Calculated properties

Compound	Symmetry	Functional	V/N [Å3/atom]	experiment
rutile TaO2	P42/mnm	PBEsol	11.7	TaO2 (I41/a): volume 11.31 Å³/atom (diffraction)